{"formula": "hcp lanthanum", "sg": "P6₃/mmc", "case": "ε_[112̄0] = +2.4%, uniaxial", "experiment": "unstrained La (Fm-3m): volume 37.30 Å³/atom (diffraction)", "xc": "DFT-PBEsol", "volume per atom [A^3/atom]": 34.9}
{"formula": "Al₂InSb₃", "sg": "P1", "case": "ε_[001] = +3%, uniaxial", "xc": "r2SCAN+D3(BJ)-ATM", "hole effective mass (harmonic mean over directions) [mₑ]": 0.148, "strain-induced change in total energy [meV/atom]": 6.481, "σ (uniaxial, tension positive) [GPa]": 2.269}
{"formula": "2H-silicon carbide", "experiment": "volume 10.34 Å³/atom (diffraction)", "xc": "PET-OMAD-S (machine-learned potential)", "volume per atom [A^3/atom]": 10.4}
{"formula": "AlAsInP", "sg": "Pmm2", "xc": "DFT-PBE", "volume per atom [A^3/atom]": 24.8}
{"formula": "PbZn4Se5", "sg": "I4/mmm", "case": "at 4.5 GPa", "xc": "DFT-PBE", "volume per atom [A^3/atom]": 20.4}
{"formula": "Al₃BN₆Sc₂", "sg": "Cm", "xc": "PET-OMat-S (machine-learned potential)", "formation energy from the elements [eV/atom]": -1.27}
{"formula": "AlB₅Sb₆", "sg": "Cm", "xc": "DFT-PBE", "volume per atom [A^3/atom]": 20.5}
{"formula": "W2CGe", "sg": "R-3m", "xc": "PET-OMAD-S (machine-learned potential)", "remark": "doubtful: it relaxed to a cell whose proportions differ from the given one's by over 8%; without LO-TO splitting", "highest-frequency Γ mode without LO–TO splitting [cm-1]": 704}
{"formula": "O₇TaY₃", "sg": "Cmcm", "case": "-1% isotropic strain within the (001) plane", "xc": "DFT-PBE", "cell parameter a [Å]": 7.380, "b [Å]": 10.44, "unit-cell edge length c [Å]": 7.564, "density [g cm⁻³]": 6.377, "nearest-neighbor distance averaged over all atoms [Å]": 2.096, "minimum first-shell coordination distance d_min of Y [Å]": 2.190}
{"formula": "CoNiCuAl3", "sg": "P3m1", "xc": "DFT-PBEsol", "electronic DOS in a window of about ±0.2 eV centered on the Fermi energy [states/eV per atom]": 0.405, "Drude plasma energy ħω_p averaged over directions [eV]": 4.913, "basal-plane Drude plasma energy ħω_p [eV]": 5.059, "ħω_p,c [eV]": 4.606, "bulk resistivity × MFP, directional mean [10⁻¹⁶ Ω m²]": 11.87, "bulk resistivity × MFP, basal plane [10⁻¹⁶ Ω m²]": 11.21}
{"formula": "Sc (scandium)", "sg": "R3̄m", "experiment": "Sc (P63/mmc): volume 24.97 Å³/atom (diffraction)", "xc": "PET-MAD-S 1.6 (machine-learned potential)", "volume per atom [A^3/atom]": 25.3}
{"formula": "ZrO₂ (zirconia)", "sg": "Pca2₁", "experiment": "ZrO2 (phase not stated): band gap 5.8 eV (gate oxide)", "xc": "HSE06@PBE", "theoretical energy band gap [eV]": 5.82}
{"formula": "TaTi3S8", "sg": "P-3m1", "xc": "PBE+D3(BJ)", "volume per atom [A^3/atom]": 18.1}
{"formula": "MoWO6", "sg": "Amm2", "xc": "DFT-PBE", "volume per atom [A^3/atom]": 14.4}
{"formula": "MgAuGa", "sg": "P-62m", "xc": "DFT-PBEsol", "formation energy from the elements [eV/atom]": -0.25}
{"formula": "Cr₃Hf₉MnMo", "sg": "P6₃/mmc", "xc": "DFT-PBE", "largest atomic spin magnetic moment [μ_B]": 0.490}